Calculated properties

Crystal  Symmetry  Theory  Remark  Volume per atom [Å3/atom]  measured
Y2Ni2Si  C2/m  PET-OMat-S (machine-learned potential)  -  18.0  -
Zr3Pt2Ni  P21/m, monoclinic  MACE-MPA-0 (machine-learned potential)  -  18.6  -
Ca4Zn2N2BiSb  Pm, monoclinic  hybrid DFT (HSE06)  -  22.4  -
Pu2ZnPd3  R-3m, rhombohedral  DFT (PBEsol)  -  17.9  -
CdZn4Se4Te  R3m, rhombohedral  hybrid DFT (HSE06)  -  25.4  -
Zr2Pt2Te3Se5  Pm, monoclinic  rev-vdW-DF2  -  25.0  -
InGa2P3  C2/m  hybrid DFT (HSE06)  -  22.2  -
SrCuBi  P63/mmc, hexagonal  DFT (PBEsol)  -  26.7  -
TaIrCu4  F-43m  DFT (PBEsol)  -  12.4  -
Rb2Be8AsP5  P2/m, monoclinic  DFT (r2SCAN)  -  16.6  -
Ru3Pd3Al4Ga2  C2/m  PET-OMAD-S (machine-learned potential)  -  13.6  -
Au6In2Bi3Sb  Pm  PET-OMat-S (machine-learned potential)  -  25.0  -
CeCuOS  P4/nmm, tetragonal  DFT (PBEsol)  -  15.3  volume = 16.06 Å³/atom (diffraction)
Zr4PtGa3  P4/mmm, tetragonal  SevenNet-l3i5 (machine-learned potential)  doubtful: it relaxed to a cell whose proportions differ from the given one's by over 8%  18.9  -
Fe3RuGa2  P1  PET-OMat-S (machine-learned potential)  -  13.0  -
Li4YLu3Pt4Ge4  P-43m, cubic  DFT (r2SCAN)  -  16.6  -